DFT results

GeSi3Sn in C2/m, neutral Sn vacancy defect (VSn), 30-atom cell by r2SCAN meta-GGA => N(E) within ~0.4 eV of EF 0.174 states/eV per atom
HfInPd(10-10) surface in P-62m, 19.7 Å film by GGA-PBEsol => surface energy σ 1.87 J/m2
Al5NiRu4 in P4/mmm by r2SCAN meta-GGA => a-axis lattice constant 2.979 Å, cell parameter along the c axis 14.64 Å, density 7.640 g/cm3, mean nearest-neighbour distance 2.557 Å, shortest nearest-neighbor distance 2.530 Å
Ti6CSb2 in P-62m by SOGGA => N(E) within ~0.4 eV of EF 0.920 states/eV per atom
Cl2HgO2Pb2(010) surface in C2/m, 3.9 Å film by r2SCAN meta-GGA => surface energy σ 0.28 J/m2
F5HHfK2 in Amm2 by HSE06 hybrid DFT => me* 1.47 m₀
AgCuLa2(100) surface in Pmn21, 7.0 Å film by GGA-PBEsol => surface energy σ 1.00 J/m2
MoNi2Si2 in P4/mbm by DFT-LDA => N(E) within ~0.2 eV of EF 0.157 states/eV per atom
Ge2TaZr2 in P4/mbm by PET-OMat-S (machine-learned potential) => atomic volume 18.6 Å³ per atom
Pd2Ag5 in P-1, neutral Ag vacancy (next to 6 Ag and 6 Pd), 28-atom cell, Ag-rich by r2SCAN+SOC (remark: doubtful: it includes the strain energy of another functional's geometry) => defect formation enthalpy ΔHf 1.28 eV
LaCmCl6 in P-6 by MS0 => atomic volume 26.1 Å³ per atom
Ir3Se2Te4 in C2/m by N12 => N(E) within ~0.2 eV of EF 0.183 states/eV per atom
Al8CuRh2 in C2/m, neutral Rh vacancy defect (VRh), 33-atom cell, from the pure elements by HSE06 hybrid DFT (remark: doubtful: it includes the strain energy of another functional's geometry) => defect formation enthalpy ΔHf 4.24 eV
H3Na2Rb in Immm by DSH => calculated width of the largest electronic gap close to EF 5.560 eV, calculated gap between the highest occupied and lowest unoccupied levels 5.560 eV
Ba3Fe3Si2NbO14 in P321 by r2SCAN+rVV10 (remark: not the ground state) => maximum local spin moment 3.864 μ_B [experiment: ordered moment 4.04 μB (for Fe, 1.5 K, neutron powder diffraction)]
GaLiSe4Zn2 in I-42m, neutral Ga-on-Li antisite defect (GaLi), 40-atom cell by r2SCAN+D4 => calculated width of the largest electronic gap close to EF 1.515 eV, calculated gap between the highest occupied and lowest unoccupied levels 0.631 eV